DFT results

Calculations on monoclinic Sr$_2$Ga$_2$Al$_2$TeS$_7$ (Cm) (ε = +2.4% along [100], all other strain components zero) with PBEsol yield a theoretical direct gap E$_g$,dir of 2.647 eV.
With HSE06, we obtain for hexagonal ZnMoN$_2$ (P6$_3$/mmc) (+0.75% isotropic strain within the (10-10) plane) a theoretical direct gap E$_g$,dir of 2.305 eV, a strain energy of 1.879 meV atom⁻¹ and a mean in-plane stress σ$_∥$ (positive = tensile) of 4.126 GPa.
Calculations on monoclinic CaPb$_2$WO$_6$ (C2/m) with PBEsol yield a theoretical direct gap E$_g$,dir of 2.232 eV.
Calculations on tetragonal RbKSe (P4$_2$/mmc) with HSE06 yield a theoretical direct gap E$_g$,dir of 2.811 eV.
Calculations on K2AuCuTe2 (P-6m2) with HSE06 yield a theoretical direct gap E$_g$,dir of 0.354 eV.
Calculations on cubic Cs$_2$KSbF$_6$ (Fm-3m) with PBEsol+D3(BJ) yield a theoretical direct gap E$_g$,dir of 4.175 eV.
With optB88-vdW, we obtain for hexagonal RbAlSi (P-6m2) a theoretical direct gap E$_g$,dir of 0.751 eV.
With HISS, we obtain for rhombohedral AlB$_4$As$_5$ (R3m) a theoretical direct gap E$_g$,dir of 2.094 eV.
With rev-vdW-DF2, we obtain for rhombohedral HfSe$_2$ (R-3m) (under 2 GPa pressure) (remark: doubtful: the gap is so narrow that the bands may be crossed or inverted) a theoretical direct gap E$_g$,dir of 1.301 eV. Experiment gives HfSe2 (1T, P-3m1) at ambient pressure a smallest direct gap of 2.02 eV (reflectivity).
Calculations on tetragonal Ba$_3$Sc$_2$Cu$_2$O$_5$S$_2$ (I4/mmm) (-0.75% strain applied along the [001] axis) with evGW@r²SCAN yield a theoretical direct gap E$_g$,dir of 3.185 eV. Experiment gives unstrained Ba3Sc2Cu2O5S2 (I4/mmm) a band gap of 3.24 eV (powder, diffuse reflectance).
Calculations on monoclinic Na$_2$PbGeSe$_4$ (Cm) (+1.5% isotropic strain within the (010) plane) with HSE06 yield a theoretical direct gap E$_g$,dir of 2.291 eV.
Calculations on cubic ZrAuGa (F-43m) (ε = +1.5% along [001], all other strain components zero) with r²SCAN+rVV10 yield a theoretical direct gap E$_g$,dir of 0.815 eV.
Calculations on Zn2SeTe (P-4m2) with r²SCAN+D3(BJ) yield a theoretical direct gap E$_g$,dir of 1.518 eV. When ZnSe0.5Te0.5 (alloy, F-43m) is measured, the band gap is 2.3 eV.
Calculations on tetragonal Sn$_5$SSe$_2$Te$_2$ (I4mm) (lattice parameters set to Pb$_5$SSe$_2$Te$_2$ values) with HSE06 yield a theoretical direct gap E$_g$,dir of 0.602 eV.
With HSE06, we obtain for α-V2O5 (Pmmn) a theoretical direct gap E$_g$,dir of 3.743 eV. In the lab, it shows a smallest direct gap of 2.3 eV (powder, diffuse reflectance).
With GLLB-SC, we obtain for rhombohedral ZnGaAsS (R3m) (+2.25% isotropic strain within the (0001) plane) a theoretical direct gap E$_g$,dir of 1.629 eV.
Calculations on orthorhombic P$_2$Se$_5$ (Fdd2) (lattice parameters set to As$_2$Se$_5$ values) with r²SCAN50 yield a theoretical direct gap E$_g$,dir of 5.423 eV.
With PBE0, we obtain for CdZn5Se6 (P3m1) a theoretical direct gap E$_g$,dir of 2.652 eV. Experimentally, CdZn5Se6 (alloy, F-43m) has a band gap of 2.43 eV (295 K, free-exciton photoluminescence).
Calculations on tetragonal MgZn$_4$Se$_2$Te$_3$ (I-4m2) (-2.4% strain applied along the [001] axis) with HSE06 yield a theoretical direct gap E$_g$,dir of 2.153 eV, a strain energy of 1.879 meV atom⁻¹ and a uniaxial stress σ (positive in tension) of -0.890 GPa.
Calculations on monoclinic LiNb$_3$O$_8$ (Cm) (under 8 GPa pressure) with r²SCAN yield a theoretical direct gap E$_g$,dir of 3.010 eV. Experiment gives LiNb3O8 (P21/c) at ambient pressure a band gap of 3.76 eV (powder, diffuse reflectance).
With DD-RSH-CAM, we obtain for orthorhombic HfO$_2$ (Pca2$_1$) (-3% strain applied along the [010] axis) a theoretical direct gap E$_g$,dir of 7.154 eV. In experiments on unstrained HfO2 (phase not stated), the smallest direct gap is 5.9 eV.
Calculations on InAl5P4As2 (P3m1) with HSE12s yield a theoretical direct gap E$_g$,dir of 2.087 eV.
Calculations on triclinic BaAu$_2$SiTe$_3$Se (P1) with HSE06 yield a theoretical direct gap E$_g$,dir of 1.130 eV.
With HSE06, we obtain for monoclinic BaCuSbSe$_3$ (P2$_1$/m) a theoretical direct gap E$_g$,dir of 1.425 eV.
Calculations on monoclinic Be$_2$Zn$_4$S$_2$TeSe$_3$ (C2) with HSE06 yield a theoretical direct gap E$_g$,dir of 2.776 eV.
Calculations on rhombohedral BaBi$_2$S$_4$ (R-3m) with vdW-DF3-opt1 yield a theoretical direct gap E$_g$,dir of 0.782 eV.
Calculations on monoclinic Ba$_2$Y$_2$O$_5$ (C2/m) with HSE06 yield a theoretical direct gap E$_g$,dir of 4.556 eV.
With HSE12, we obtain for 1T-SnSe$_2$ (ε = +2.25% along [1-100], all other strain components zero) a theoretical direct gap E$_g$,dir of 1.954 eV. Experimentally, unstrained SnSe2 (CdI2 type, P-3m1) has a smallest direct gap of 1.62 eV (single crystal, 300 K, forbidden direct transitions, optical absorption edge).
Calculations on tetragonal ZnIn$_2$Se$_4$ (P-42m) ((001)-plane biaxial strain: +2%, cell clamped out of plane) with evGW0@PBEsol yield a theoretical direct gap E$_g$,dir of 1.659 eV. In the lab, unstrained ZnIn2Se4 (phase not stated) shows a smallest direct gap of 2.0 eV.
With DD-r²SCANH, we obtain for rhombohedral In$_2$O$_3$ (R-3) a theoretical direct gap E$_g$,dir of 3.723 eV. In experiments on In2O3 (cubic, Ia-3), the band gap is 2.8 eV.
With HSE06, we obtain for trigonal CsSrTlI$_6$ (P312) (lattice parameters set to CsSrInI$_6$ values) a theoretical direct gap E$_g$,dir of 1.814 eV.
Calculations on Ca2STe (P4/mmm) with DD-RSH-CAM yield a theoretical direct gap E$_g$,dir of 3.091 eV.